[r2SCAN+rVV10] orthorhombic YCuS2 (space group #62): mass density = 4.39 g/cc, formation energy ΔEcp relative to the most competing phases = 19 meV/atom, cohesive energy Ec = 5.27 eV atom⁻¹
[r2SCAN+D4] trigonal SiI2 (space group #164): minimum VB1–VB2 splitting over states near the VBM = 1.42 eV, hole effective mass in the lightest direction = 0.88 m0, highest hole effective mass in any crystal direction = 1.41 m0, separation ΔE between the top valence band and the next lower band at the hole band edge = 1.56 eV, average in-plane electron effective mass = 0.25 m0
[optB86b-vdW] rhombohedral MgCdBr4 (space group #166): magnetic moment = 0.0 μ_B/atom
[r²SCAN] monoclinic Cu2GaAlSe2S2 (space group #5): calculated Eg = 1.3 eV
[HSE06] tetragonal BiOBr (space group #129): calculated minimum direct band gap = 3.30 eV [experimental value: smallest direct gap = 3.0 eV (293 K, optical absorption)]
[isotropic Eliashberg theory in r2SCAN] hexagonal Zr5Sb3Se (space group #193): Tc obtained from the isotropic Eliashberg equations with the r²SCAN functional = 4.0 K
[r2SCAN+rVV10] SrTl2Al2 (space group I4/mmm): atomic volume = 26 Å3/atom
[r2SCAN+rVV10] SnP2S6 (space group R3): electron density-of-states effective mass = 0.527 m0, smallest principal value of the conduction-band effective mass tensor = 0.428 m0, electron effective mass in the heaviest direction = 0.973 m0, minimum same-k energy spacing from the lowest conduction band to the next near the conduction band minimum = 2.34 eV, hole DOS mass = 4.611 m0, hole effective mass in the lightest direction = 0.786 m0
[r²SCAN] monoclinic CsLi2(OH)3 (space group #11): mass density = 3.22 g/cc, formation energy ΔEcp relative to the most competing phases = -21 meV/atom, cohesive energy Ec = 3.74 eV atom⁻¹
[r²SCAN] cubic NaIrPbH6 (space group #216): magnetic moment = 0.0 μ_B/atom
[phonons alone in r2SCAN, at 300 K] perovskite-type LaRh3B: electron MFP at 300 K from r²SCAN = 8.6 nm
[r²SCAN] cubic SrCaAu2 (space group #225): atomic volume = 26 Å3/atom
[r2SCAN with independent particles and HSE06's gap, at long wavelengths] BaHgO2 (space group P6322): IPA birefringence Δn(0) in the static limit = 0.176, n(0) (IPA) = 2.00
[r²SCAN] Li2HPO4 (space group P21): maximum longitudinal piezoelectric stress coefficient = 0.47 C/m², largest thin-film transverse piezoelectric coefficient e31,f = 0.60 C/m², maximum piezoelectric energy-harvesting FOM (e31,f)²/(ε_0ε_r) = 5.2 GPa, hydrostatic piezoelectric charge coefficient = 10.3 pC/N, algebraically smallest principal piezoelectric strain constant under a polar-axis field = -5.8 pC/N
[r²SCAN] orthorhombic CaNiIn4 (space group #63): atomic volume = 22 Å3/atom [experimental value: volume = 22.13 Å³/atom (diffraction)]
[rev-vdW-DF2] orthorhombic Ca2CuO3 (space group #71): mass density = 4.26 g/cc [experimental value: density = 4.28 g/cm³ (single crystal, directly measured density)]